crystal  symmetry  experiment  functional  V/N [Å³/atom]
MoPt₂Si₃  Pmc2₁  volume = 14.57 Å³/atom (293 K, diffraction)  MS0  14.5
Fr₂MgSe₂  Ibam  -  MS-PBEl  40.9